Simulation summary

| compound | space group | system | method | calculated bandgap [eV] | measured |
|---|---|---|---|---|---|
| ScInO3 | R3c | - | hybrid DFT (HSE06) | 4.17 | - |
| vacancy-ordered double perovskite Rb2TeCl6(111) slab | Fm-3m | 18.3 Å film | HSE06@PBE | 3.49 | bulk Rb2TeCl6 (Fm-3m): optical gap 2.38 eV (300 K, diffuse reflectance) |
| S | C2 | - | GW (G0W0@PBEsol) | 2.96 | S (orthorhombic, Fddd): band gap 2.6 eV |
| Mg4ZnO5 | Immm | - | HSE06@PBE | 5.20 | - |
| LiF | Fm-3m | - | HSE06@PBE | 11.44 | band gap 13.6 eV (direct, at zone centre) |
| Pb2ZrTiO6 | Amm2 | - | PBE0 | 4.03 | - |
| ZrSSe | P-3m1 | 2D slab, 3 layers | hybrid DFT (HSE06) | 1.20 | ZrSSe (P-3m1): band gap 1.46 eV (single crystal, n-type, approximate) |
| Zr3TiSe8 | Pmm2 | - | DFT (LDA) | 0.27 | - |
| rutile TiO2 | P42/mnm | (100) surface, 4.6 Å film | hybrid DFT (HSE06) | 4.84 | bulk TiO2 (rutile, P42/mnm): band gap 3.05 eV (298 K) |
| TaTi3C4 | C2/m | - | DFT (LDA) | 0.00 | - |
| Na6PbO5 | I4mm | - | DFT-PBE | 1.16 | - |
| Al4PSbAs2 | Cm | - | DFT-PBE | 0.94 | - |
| In4AlGaP3As3 | Cm | - | HSE03 | 0.70 | - |
| ordered FeSe0.5Te0.5(11-20) slab | P-6m2 | 4.0 Å film | DFT-PBE | 0.00 | - |
| Ga3AsP2 | Cmc21 | - | B3LYP+D3(BJ)-ATM | 2.28 | - |
| Mg2SO | P4/mmm | - | PBE+D3(BJ) | 3.27 | - |
| GeSi3 | Fmm2 | - | rSCAN | 0.32 | - |
| HfGeO4(100) slab | I-4m2 | 5.8 Å film | DFT-PBE | 2.44 | - |
| MgCd4HgSe3S3 | Cm | - | DFT (r2SCAN) | 1.17 | - |
| B1 CaSe | - | - | DFT (LDA) | 1.90 | band gap 3.85 eV (NaCl structure, 2 K, indirect, X-Gamma) |
| ordered Si0.5Sn0.5(100) slab | Imm2 | 4.2 Å film, hydrogen-capped | revPBE+D3(BJ) | 1.95 | - |
| Li2SbNbO6 | R-3 | - | DFT-PBE | 2.66 | - |
| W3Ti2SiC6 | P-62m | - | DFT-PBEsol | 0.00 | - |
| GaAlSb2 | P-4m2 | - | GW (G0W0@PBE) | 0.95 | - |